Crystal & Symmetry & Case & experimental value & Theory & Remark & Result \\
\hline
D022 VNi3 & I4/mmm & at 8 GPa & - & DFT-PBE & - & volume change -3.405 % \\
LaGaB2O6 & #146 & - & - & DFT-PBE & - & CBM effective mass 0.66 m_e \\
ordered Sn0.5Si0.5C & #115 & same cell size and shape as GeSiC2 & - & DFT-PBE & - & low-frequency dielectric constant 11.2 \\
ordered AlTe0.5Se0.5 & #69 & - & - & MACE-MPA-0 (machine-learned potential) & - & volume per atom 26.5 Å3/atom \\
IrAg & #65 & - & - & DFT-r2SCAN & - & ρ_calc 15.80 g/cm^3; average nearest-neighbour interatomic distance 2.722 Å; lattice parameter a 2.738 Å; lattice parameter b 4.707 Å; cell parameter along the c axis 4.896 Å; ⟨dNN⟩ (Ag site, 10-fold coordination) 2.758 Å \\
Sr2RuTaO6 & #123 & - & - & DFT-HSE06 & - & magnetic moment per atom 0.11 Bohr magnetons per atom \\
Mg2HfGeO6 & #146 & ε_biax = +0.75% in the (0001) plane & - & DFT-PBE & - & lattice parameter a 5.235 Å; cell parameter along the c axis 13.94 Å; ρ_calc 5.960 g/cm^3; average nearest-neighbour interatomic distance 1.988 Å; distance from hafnium to the closest atom in its first coordination shell 2.047 Å; first-shell Hf bond distance (max.) 2.181 Å \\
Si3GeSn2 & #119 & pressurized to 1 GPa & - & GW (G0W0@PBE) & - & computed band gap 0.78 eV \\
Ca2AuScO4 & #123 & - & - & MACE-MPA-0 (machine-learned potential) & - & E_f -2.26 eV per atom \\
gamma-C2S & - & ε_biax = -4.5% in the (001) plane & Ca2SiO4 (gamma orthorhombic, Pnma): a = 11.214, b = 6.758, c = 5.076 Å (powder, Pnma setting, X-ray diffraction, on the paper's own axes); unstrained Ca2SiO4 (γ (olivine structure), Pnma): density 2.97 g/cm³ (293 K) & DFT-r2SCAN & - & lattice parameter a 10.73 Å; lattice parameter b 6.460 Å; cell parameter along the c axis 5.261 Å; ρ_calc 3.138 g/cm^3; average nearest-neighbour interatomic distance 1.812 Å; distance from silicon to the closest atom in its first coordination shell 1.626 Å \\
CaAgNiP2 & #119 & - & - & DFT-PBEsol & - & E_f -0.59 eV per atom \\
Ti4C3N & #166 & - & - & GFN1-xTB (tight binding) & - & volume per atom 9.7 Å3/atom \\
1T-platinum diselenide & - & ε_biax = -1% in the (0001) plane & - & DFT-r2SCAN & - & N(E) within ~0.2 eV of EF 0.194 states/eV per atom \\
ordered PbHf0.5Ti0.5O3 & #123 & - & - & revPBE & - & E_f -2.40 eV per atom \\
Lu2FeCoC2 & #47 & - & - & PET-OMat-S (machine-learned potential) & without LO-TO splitting & highest optical phonon frequency at Γ 855 1/cm \\
NaYBiI & #123 & - & - & DFT-PBE & - & volume per atom 32.5 Å3/atom \\